First-principles data

As measured, MnN (theta-MnN, tetragonally distorted NaCl type, I4/mmm) has an ordered moment of 3.3 μB (for Mn, 300 K, neutron powder diffraction). θ-manganese mononitride was studied in HSE, where its DOS within ~0.4 eV of EF equals 0.181 states/eV per atom and its maximum local spin moment equals 3.862 Bohr magnetons.

Within GGA-PBEsol, FeAg3F7 in Cmmm (+3.6% shear strain between [100] and [001]) is found to have a 589 nm reflectivity of 1.752 %, a n at 589 nm of 1.197, an extinction coefficient κ (λ = 589 nm) of 0.216, a n at 193 nm of 1.613 and an extinction coefficient κ (λ = 193 nm) of 0.478.

Within HSE06+D3, Ga4TeSe3 in Cm is found to have a volumetric mass density of 4.972 g/cc, an avg. NN distance rNN of 2.478 Å, a unit-cell edge length a of 13.30 Å, a lattice parameter b of 7.683 Å, a unit-cell edge length c of 9.419 Å and a β angle of the conventional unit cell of 116.8 degrees.

Within GGA-PBEsol, CsRb3P2Br10 in Pmm2 is found to have a S-wave velocity of the polycrystalline material of 1.306 km s⁻¹ and an elastic Debye temperature θD of 131.9 K.

FeAuSb4 in P2/m was studied in PET-OMat-S (machine-learned potential), where its G_Hill equals 31.01 GPa, its Young's modulus (Voigt–Reuss–Hill average) equals 80.91 GPa, its VRH Poisson's ratio equals 0.305, its polycrystalline P-wave velocity equals 3.571 km s⁻¹, its S-wave velocity of the polycrystalline material equals 1.893 km s⁻¹ and its elastic Debye temperature θD equals 219.4 K.

GdY3Cu2O8 in Amm2 (+2% uniaxial strain along [010]) was studied in GGA-PBEsol, where its net magnetic moment μ equals 0.5 μB/atom.

C6H9BrN2Se2 in C2/c was studied in MACE-MPA-0+D3(BJ) (machine-learned potential) (remark: without LO-TO splitting), where its highest Γ-point phonon frequency equals 3086 1/cm.

Within GGA-PBEsol, rhombohedral BiAlO3 in R3c (-1.2% strain applied along the [11-20] axis) is found to have an electron effective mass of 0.38 mₑ.

MgLa2FeO6 in R-3 was studied in BEEF-vdW, where its net magnetic moment μ equals 0.2 μB/atom.

Within HSE, MoPd7 in I4/mmm is found to have an enthalpy of formation of -0.1 eV/atom.

Within AM05, Cu6GaSb in Pmm2 (shear strain of +4.5% between the [001] and [100] directions) is found to have a DOS within ~0.2 eV of EF of 0.266 states/eV per atom, an energy relative to the unstrained structure of 4.544 meV atom⁻¹ and a shear stress τ of 2.550 GPa.

Within GFN1-xTB (tight binding), In2Al3NP4 in R3m is found to have a lowest zone-center optical phonon frequency (negative if imaginary) of 33.58 1/cm.

Within GGA-PBEsol, an isolated sheet of YTeCl is found to have a mean in-plane stiffness (2D Young's modulus) of 34.69 N/m.

ScGa2AlN4 in I-4 was studied in SevenNet-l3i5 (machine-learned potential), where its lowest zone-center optical phonon frequency (negative if imaginary) equals 189.8 1/cm.

Hf7Mo in P4/mmm was studied in SevenNet-0 (machine-learned potential), where its atomic volume equals 22 A^3/atom.

Within rMS-RPBEl, Nb3C4 in Immm is found to have an enthalpy of formation of 0.3 eV/atom.